DFT results

TiO2-II (Pbcn), -0.5% uniaxial strain along [001]
functional: PBEsol0
calculated band gap: 5.0 eV
lab value: TiO2 (Pbcn): band gap 3.18 eV (powder, nanostructure, valence-loss EELS and UV-VIS diffuse reflectance)

AlSb (F-43m)
functional: LAK
VRH Poisson's ratio: 0.234
Vickers hardness HV from an empirical formula: 5.107 GPa
aggregate compressional wave velocity VP: 4.928 km/s
aggregate shear-wave velocity VS: 2.903 km/s
Debye temperature from elastic wave velocities: 305.6 K
lab value: Poisson's ratio 0.33 (zincblende), Knoop hardness 4 GPa, longitudinal speed of sound 4.85 km/s (298 K), transverse speed of sound 2.84 km/s, Debye temperature 292 K (zincblende, 300 K)

NbV2Si6 (C222)
functional: PBE
mean atomic volume: 13 Å3/atom

orthorhombic SiSe2, +1.5% biaxial strain in the (001) plane, other dimensions held
functional: PBEsol+D3
remark: doubtful: it relaxed to a cell whose proportions differ from the given one's by over 8%
calculated band gap: 1.4 eV
lab value: unstrained SiSe2 (phase not stated): band gap 2.4 eV

In2Ga2SSe3 (P3m1), +2% biaxial strain in the (0001) plane, other dimensions held
functional: PBE+D3(BJ)
elastic strain energy: 6.013 meV/atom
mean in-plane stress σ∥ (positive = tensile): 1.768 GPa

WPO5 (Pnma), +2% uniaxial strain along [010]
functional: PBEsol
remark: doubtful
near-Fermi-level density of states (DOS, window half-width ≈ 0.4 eV): 0.360 states/eV per atom

HfNb2TiO8 (Pm), -1.2% uniaxial strain along [100]
functional: PBEsol
calculated band gap: 0.0 eV

15R-ZnS, +1% uniaxial strain along [1-100]
functional: PBE
lattice parameter a: 3.874 Å
length of lattice vector c: 47.13 Å
ρ_calc: 3.990 g/cm3
⟨dNN⟩: 2.359 Å
smallest first-neighbour distance of sulfur: 2.358 Å
longest S bond length in the first coordination shell: 2.366 Å
lab value: unstrained ZnS (15R, R3m): a = 3.82, c = 46.8 Å (hexagonal axes); unstrained ZnS (phase not stated): density 3980 kg/m³ (298 K)

Ba3Sc2S6 (I4/mmm)
functional: PBEsol
ρ_calc: 3.890 g/cm3
⟨dNN⟩: 2.625 Å
lattice parameter a: 4.898 Å
length of lattice vector c: 24.70 Å
avg. NN distance at the Sc site (5 neighbors): 2.474 Å

Pt8GeSi3 (Pm)
functional: PBEsol
E_f: -0.6 eV atom⁻¹

cubic La2O3 (Ia-3)
functional: PBEsol
mean atomic volume: 18 Å3/atom
lab value: volume 18.62 Å³/atom (diffraction)

Pb2ZrRuO6 (P4/mmm)
functional: PBEsol
ρ_calc: 8.861 g/cm3
⟨dNN⟩: 2.158 Å
lattice parameter a: 4.034 Å
length of lattice vector c: 8.091 Å
avg. NN distance at the Ru site (6 neighbors): 1.998 Å

CrSBr (Pmmn)
functional: rev-vdW-DF2
remark: without LO-TO splitting
highest-frequency Γ mode without LO–TO splitting: 353 1/cm
lab value: highest zone-centre phonon 367.5 cm⁻¹ (orthorhombic layered, single crystal, Raman scattering)

2H-SiC, started as wurtzite
functional: PBE
c33: 531.9 GPa
c44: 149.9 GPa
energy difference ΔE with respect to the P63mc phase: 3.79 meV/atom

ordered NbAs0.25P0.75 (C2)
functional: PET-OMat-S (machine-learned potential)
mean atomic volume: 17 Å3/atom

Mg4Zn4S5Se3 (R3m)
functional: PBEsol
electron effective mass m*: 0.18 mₑ

L12 Pt3Ni (Pm-3m), +1% biaxial strain in the (001) plane
functional: r²SCAN
magnetic moment: 0.0 μB per atom

BaTi2SnO6 (Fm-3m)
functional: PBE+U
mean atomic volume: 13 Å3/atom

AlYO3 (P3m1), at 4 GPa
functional: HSE06@PBE
calculated min. direct gap: 5.078 eV

Mg3CdGe4O8 (Pm)
functional: SevenNet-0 (machine-learned potential)
lowest Γ-point phonon frequency excluding acoustic modes (imaginary reported as negative): 17.42 1/cm

WMoS4 (P-6m2)
functional: B3LYP
calculated min. direct gap: 2.464 eV
lab value: WMoS4 (alloy, P63/mmc): smallest direct gap 1.92 eV (80 K, reflectance)

CdHgZn6S8 (P3m1), +6.75% shear strain between [11-20] and [1-100]
functional: PBEsol
⟨dNN⟩: 2.349 Å
smallest first-neighbour distance of cadmium: 2.469 Å
longest Cd bond length in the first coordination shell: 2.493 Å

Ni2InSn (Fm-3m), -1% biaxial strain in the (001) plane
functional: vdW-DF-cx
mean atomic volume: 15 Å3/atom

Si7C6Ge (Cm), at 4 GPa
functional: PBEsol
mean atomic volume: 12 Å3/atom